Calculated properties

As measured, MgSiO3 (R-3) at ambient pressure has a highest zone-centre phonon of 802 cm⁻¹ (powder, 293 K, Raman spectroscopy).
Task: estimate the GGA-PBEsol result for magnesium metasilicate (R32, No. 155) (at 6 GPa) (remark: without LO-TO splitting).
Answer: highest Γ-point phonon frequency 836 cm^-1

Q: What does GFN1-xTB (tight binding) give for ordered PbS0.25Se0.5Te0.25 (P2/m, No. 10) ((001)-plane biaxial strain: +1.6%)?
A: The volume is 26.5 Å3/atom.

Q: What does LDA give for Na2H2S (C2/c, No. 15)?
A: The enthalpy of formation is -0.72 eV/atom.

In the lab, WAlO4 (C2/m) shows a volume of 9.78 Å³/atom (diffraction).
Q: What does mBEEF give for WAlO4 (Cmmm, No. 65)?
A: The volume is 9.9 Å3/atom.

Task: estimate the GGA-PBEsol result for TiV2C2 (R-3m).
Answer: volume 10.4 Å3/atom

Q: What does AK13 give for Ge5S3Te2 (C2/m)?
A: The electron effective mass m* is 0.19 m_0.

Task: estimate the HSE result for Sc2AlN3 (P-3m1, No. 164).
Answer: calculated min. direct gap 3.026 eV

Q: What does PET-OMAD-S (machine-learned potential) give for NbWRu6Si4 (I4/mmm, No. 139) (-0.5% uniaxial strain parallel to [001]) (remark: without LO-TO splitting)?
A: The highest Γ-point phonon frequency is 410 cm^-1.